{"formula": "SiGeSe2S2", "sg": "P1", "case": "superlattice with a 1 + 1 repeat", "xc": "HSE06+D3", "mean bond length at the Se site for 2-fold coordination [Å]": 2.312}
{"formula": "wurtzite HgTe", "sg": "P63mc", "xc": "PET-OMat-S+D3(BJ) (machine-learned potential)", "c44 [GPa]": 11.04, "Poisson's ratio (Voigt–Reuss–Hill average)": 0.357, "polycrystalline P-wave velocity [km s⁻¹]": 2.743, "polycrystalline shear wave velocity [km s⁻¹]": 1.295, "Debye temperature derived from elastic moduli [K]": 132.4, "experiment": "HgTe (F-43m): Poisson's ratio = 0.344 (isotropic average of measured elastic constants), longitudinal speed of sound = 2.76 km/s (298 K), Debye temperature = 147 K"}